compound, space group, case, theory, remark, result, observed
monoclinic ordered Ge0.5Si2.5N4, "Pm, no. 6", -0.75% biaxial strain parallel to (100), MACE-MPA-0 (machine-learned potential), -, volume 10.8 Å³/atom, -
Ca2Sc2CAs2, P-6m2, "+3.6% uniaxial strain along [0001], other dimensions held", PET-MAD-S 1.6 (machine-learned potential), without LO-TO splitting, top optical phonon 378 cm-1, -
BCT-ZnO, -, at 3 GPa, SevenNet-l3i5 (machine-learned potential), without LO-TO splitting, top optical phonon 557 cm-1, "ZnO (P63mc): highest zone-centre phonon = 552 cm⁻¹ (the silent B1 mode, at 10 K, by inelastic neutron scattering, on a single crystal)"
orthorhombic NiTi5Ge3Si3, "Imm2, no. 44", -, DFT (LDA), -, calculated band gap 0.00 eV, -
monoclinic PtNbTe4, "P2/m, no. 10", -, r2SCAN+D3(BJ), -, shortest distance from Te to its first shell of neighbours 2.692 Å; longest distance from Te to its first shell of neighbours 2.805 Å, -
tetragonal CrZrHfN3, "I4mm, no. 107", -, DFT-HSE06, "doubtful: differences from other cells or methods may come from unequal k-meshes, smearings or other settings", largest spin moment on one atom 2.912 μB, -
monoclinic AlGa5P6, "Cm, no. 8", "(001) plane strained biaxially by +2%, remaining dimensions unchanged", DFT-PBEsol, -, mean distance to the nearest neighbour 2.373 Å; shortest distance from Ga to its first shell of neighbours 2.371 Å; longest distance from Ga to its first shell of neighbours 2.394 Å, -
ZrPtS2Se2, -, "sheet, +1.5% uniaxial strain along a shortest lattice vector", GFN1-xTB (tight binding), doubtful, mean electron mass 0.73 m_e, -
TiSiO4, C2, -, PBEsol+U, -, mean electronic relative permittivity 2.545; long-wavelength refractive index (mean over directions) 1.595, -
monoclinic CeBrCl2, "Pm, no. 6", -, PET-OMat-S (machine-learned potential), -, energy of formation -2.31 eV/atom, -
NiGeS2, P-3m1, -, DFT-PBEsol, -, density of states within about 0.2 eV of the Fermi level 0.619 states/eV per atom; mean Fermi velocity 4.708 10⁵ m/s, -
trigonal GaBNSb, "P3m1, no. 156", -, MACE-MPA-0 (machine-learned potential), -, shear modulus (Hill average) 26.15 GPa; Young's modulus (Hill average) 68.50 GPa; elastic constant C11 83.98 GPa; elastic constant C12 32.95 GPa; elastic constant C13 43.08 GPa; elastic constant C33 162.9 GPa, -
orthorhombic WNbO5, "Amm2, no. 38", at the lattice parameters of IrWO5, DFT-PBEsol, -, density of states within about 0.2 eV of the Fermi level 0.340 states/eV per atom, -
hexagonal GaAuSe2, "P-6m2, no. 187", -, PBE+D3(BJ), -, volume 26.8 Å³/atom, -
tetragonal W2MoN3, "I4/mmm, no. 139", at 6 GPa, DFT-r2SCAN, -, lattice constant a 2.884 Å; lattice constant c 14.59 Å; density 13.84 g/cm³; mean distance to the nearest neighbour 2.113 Å; shortest distance from W to its first shell of neighbours 2.149 Å; longest distance from W to its first shell of neighbours 2.221 Å, -
MoSTe, -, nanosheet, DFT-PBE, doubtful, electron affinity 3.37 eV, -
CuMgCl4, -, nanosheet, DFT-PBE, -, density of states within about 0.2 eV of the Fermi level 0.606 states/eV per atom; spin polarisation near the Fermi level -98.63 %; largest spin moment on one atom 0.530 μB, -
orthorhombic Ga2AlP2As, "Imm2, no. 44", -, PET-OMAD-S (machine-learned potential), -, shear modulus (Hill average) 41.19 GPa; Young's modulus (Hill average) 104.2 GPa, -
cubic TaKO3, "Pm-3m, no. 221", +2.4% biaxial strain parallel to (111), DFT-PBEsol, doubtful, hole mass (harmonic mean over directions) 1.510 m_e, -
trigonal Zn5MgO6, "P3m1, no. 156", +1% biaxial strain parallel to (0001), DFT-PBE, -, strain normal to the (0001) plane -0.963 %, -
orthorhombic NbRbSe3, "Amm2, no. 38", -, DFT-PBEsol, -, volume 27.1 Å³/atom, -
rhombohedral Ga2NP, "R3m, no. 160", -, DFT-PBE, -, lattice constant a 3.561 Å; lattice constant c 17.66 Å; density 4.737 g/cm³; mean distance to the nearest neighbour 2.089 Å, -
AlGa5As6, P31m, -, DFT-PBEsol, -, density 5.025 g/cm³; mean distance to the nearest neighbour 2.449 Å; lattice constant a 6.917 Å; lattice constant c 6.581 Å; mean distance from the Al site to its 4 nearest neighbours 2.457 Å, -
monoclinic AlCl3, "C2/m, no. 12", -2.25% biaxial strain parallel to (001), PET-MAD-S 1.6+D3(BJ) (machine-learned potential), -, volume 21.2 Å³/atom, unstrained AlCl3 (C2/m): volume = 22.09 Å³/atom (diffraction)